{"compound": "CoAs2O6", "space_group": "P-31m", "method": "PET-OMat-S (machine-learned potential)", "remark": "not the ground state", "average volume per atom [Å3/atom]": 10.4}
{"compound": "La4Cu8Ge2SbP5", "space_group": "Fmm2", "method": "r2SCAN", "average volume per atom [Å3/atom]": 17.7}
{"compound": "sodium perrhenate", "space_group": "I4_1/a", "method": "r2SCAN", "average volume per atom [Å3/atom]": 13.7}
{"compound": "LiSc2Ni", "space_group": "P4/mmm", "method": "GAM", "average volume per atom [Å3/atom]": 18.8}
{"compound": "HfZr3S8", "space_group": "P2/m", "method": "rVV10", "average volume per atom [Å3/atom]": 23.0}
{"compound": "Na2GaAlO4", "space_group": "I-4", "method": "r2SCAN", "average volume per atom [Å3/atom]": 12.5}
{"compound": "Hf2ZrSnO8", "space_group": "P-42m", "method": "HSE06", "average volume per atom [Å3/atom]": 11.0}
{"compound": "ZrTi3Nb2Sb2", "space_group": "I4mm", "method": "PET-OMat-S (machine-learned potential)", "average volume per atom [Å3/atom]": 19.1}
{"compound": "Pt5NiCu6", "space_group": "Immm", "method": "PBEsol", "average volume per atom [Å3/atom]": 12.9}
{"compound": "La3Li3Bi3Sb", "space_group": "Cc", "method": "MACE-MPA-0 (machine-learned potential)", "average volume per atom [Å3/atom]": 26.7}
{"compound": "HfScMn4Al8", "space_group": "P4/mmm", "method": "r2SCAN", "remark": "doubtful", "average volume per atom [Å3/atom]": 15.4}
{"compound": "Mn5Ga6", "space_group": "Immm", "method": "r2SCAN", "average volume per atom [Å3/atom]": 14.6}
{"compound": "TiRhSi", "space_group": "Pnma", "method": "r2SCAN", "average volume per atom [Å3/atom]": 14.3}
{"compound": "Mn12Si3Ge", "space_group": "Pm-3m", "method": "r²SCAN+rVV10", "remark": "doubtful: the cell isn't fully relaxed", "average volume per atom [Å3/atom]": 10.9}
{"compound": "CaPt2GeSi", "space_group": "P4/nmm", "method": "r²SCAN+SOC", "average volume per atom [Å3/atom]": 18.0}
{"compound": "U2O2Te", "space_group": "I4/mmm", "method": "PBEsol", "average volume per atom [Å3/atom]": 18.3}
{"compound": "Li2Ga2Se3S", "space_group": "C2", "method": "PBEsol", "average volume per atom [Å3/atom]": 22.4}
{"compound": "Pd4Mg3Al", "space_group": "Im-3m", "method": "PET-OMAD-S (machine-learned potential)", "average volume per atom [Å3/atom]": 15.0}
{"compound": "HfTiNbMn3", "space_group": "I4/mmm", "method": "r2SCAN", "remark": "doubtful", "average volume per atom [Å3/atom]": 14.8}
{"compound": "γ-Sr2GeSe4", "method": "PET-OMAD-S (machine-learned potential)", "average volume per atom [Å3/atom]": 28.1, "lab value": "volume 28.70 Å³/atom (diffraction)"}
{"compound": "ZrNi2Si2", "space_group": "Fmmm", "method": "LDA", "average volume per atom [Å3/atom]": 13.2, "lab value": "ZrNi2Si2 (I4/mmm): volume 13.61 Å³/atom (diffraction)"}
{"compound": "Zr3TiCo4Ni4Zn4", "space_group": "I-42m", "method": "SevenNet-0 (machine-learned potential)", "remark": "doubtful: it relaxed to a cell whose proportions differ from the given one's by over 8%", "average volume per atom [Å3/atom]": 13.7}
{"compound": "BaCa2Mg2Sn2", "space_group": "R-3m", "method": "r2SCAN", "average volume per atom [Å3/atom]": 31.1}
{"compound": "Sc2Cu3AgAl6", "space_group": "P-6m2", "method": "PBEsol", "average volume per atom [Å3/atom]": 16.0}